r²SCAN gives Sc$_{4}$CP$_{2}$ in Pbam an incompressibility of 106 GPa.

RPBE predicts that the half-Heusler HfCoBi (110) surface has an E$_{ads}$(N) from RPBE of -0.97 eV.

r²SCAN gives perovskite KNiF3 in Pm-3m a D$_{calc}$ of 3.99 g/cc, an E$_{hull}$ (compound itself excluded from the hull) of -24 meV per atom and an energy of cohesion of 4.27 eV/atom. In the lab, it shows a density of 3.978 g/cm³ (perovskite, 298 K, X-ray density, X-ray powder diffraction).

r2SCAN (on a learned potential's structures, which DFT didn't relax again where its forces were small, with any size correction from that potential's own relaxations) gives praseodymium zirconate pyrochlore a hydrogen interstitial migration energy for three-dimensional diffusion of 0.393 eV.

r²SCAN gives a (20$\bar{1}$) slab of CaV$_{2}$O$_{6}$ (calcium metavanadate) in C2/m an energy of adsorption E$_{ad}$ of H bound to an anion of -0.43 eV.

RPA, on RPBE's structures gives the 1T-titanium diselenide (0001) surface in P$\bar{3}$m1 an adsorption energy of OH in the random phase approximation of 1.92 eV.

HSE predicts that powellite (calcium molybdate) has a calculated band-gap energy of 4.89 eV. In the lab, it shows a band gap of 4.5 eV (tetragonal scheelite, single crystal, optical absorption).

r²SCAN gives the InAl$_{2}$Sb$_{3}$ (010) surface in Cc a γ$_{surf}$ of 0.55 J/m².

r²SCAN gives the Dy$_{3}$Mn$_{2}$Co$_{7}$ (01$\bar{1}$5) surface in R$\bar{3}$m a workfunction of 3.41 eV.

r²SCAN gives RbBiO$_{2}$ in C2/c a minimum site-exchange energy of two unlike atoms of 1.48 eV.

HSEsol gives SiCH4Br in No. 61 a formation energy from the elements of -0.28 eV/atom.

r²SCAN gives Sc$_{2}$ZrN in Immm a net magnetic moment μ of 0.00 μ_B/atom.

GGA-PBEsol predicts that Nb$_{3}$B$_{4}$ in Immm has a calculated band-gap energy of 0.00 eV. As measured, it has a band gap of 0 eV (metallic, no gap).

r²SCAN gives AgHg$_{2}$AlTe$_{4}$ in I$\bar{4}$2m a D$_{calc}$ of 6.59 g/cc, an E$_{hull}$ (compound itself excluded from the hull) of 2 meV per atom and an energy of cohesion of 2.37 eV/atom.

r²SCAN gives Te$_{2}$SeO$_{7}$ in Pmn2$_{1}$ a D$_{calc}$ of 4.73 g/cc, an E$_{hull}$ (compound itself excluded from the hull) of 23 meV per atom and an energy of cohesion of 3.58 eV/atom. Experiment gives it a density of 4.85 g/cm³ (X-ray diffraction).

r²SCAN gives GaO in Pbca a calculated smallest direct gap of 2.38 eV.